Computed values

Formula, Symmetry, System, experimental value, Method, Remark, E_f [eV per atom]
HgZnBiI, P3m1, -, -, LAK, doubtful: it includes the strain energy of another functional's geometry, -0.16
Ga4TeSe2S, P3m1, -, -, PET-MAD-S 1.6+D3(BJ) (machine-learned potential), -, -0.62
InB5N4P2, Amm2, -, -, MACE-MPA-0 (machine-learned potential), doubtful: it includes the strain energy of another functional's geometry, -0.04
SrPbSn2O6, I-42m, -, -, r2SCAN+rVV10, doubtful: it includes the strain energy of another functional's geometry, -2.19
Pt3GeSe4, -, 2D form, -, LAK, doubtful: it includes the strain energy of another functional's geometry, -0.02
GePb3C4, Pmm2, -, -, PET-OMAD-S (machine-learned potential), doubtful: it includes the strain energy of another functional's geometry, 0.96
NiAs-type MoN, P63/mmc, -, MoN (phase not stated): formation enthalpy -70 kJ/mol, GGA-PBE, doubtful: it includes the strain energy of another functional's geometry, -0.13
Pb6HgZnS8, P2/m, -, -, optB88-vdW, -, -0.67
Li8FeZnGe3, R3c, -, -, GGA-PBE, -, -0.28
Sn5Ge4Si, R3m, -, -, GGA-PBE, -, 0.11
ilmenite-type LiNbO3, R-3, -, "LiNbO3 (rhombohedral, R3c): formation enthalpy -1342 kJ/mol (powder, 298 K, oxide melt solution calorimetry with thermochemical cycle)", GGA-PBEsol, doubtful: it includes the strain energy of another functional's geometry, -2.62
NbZn, P4/mmm, -, -, PET-MAD-S 1.6 (machine-learned potential), -, -0.13
HgCdSTe, R3m, -, -, r²SCAN, -, -0.41
NbC, P6_3mc, -, "NbC (cubic face-centered, Fm-3m): formation enthalpy -33.7 kcal/mol", PET-MAD-S 1.6 (machine-learned potential), -, -0.14
Sr2ZrTiO6, P4/mmm, -, -, SevenNet-l3i5 (machine-learned potential), -, -3.15
Mn6Ni8Au8Si7, Fm-3m, -, -, GGA-PBE, -, -0.12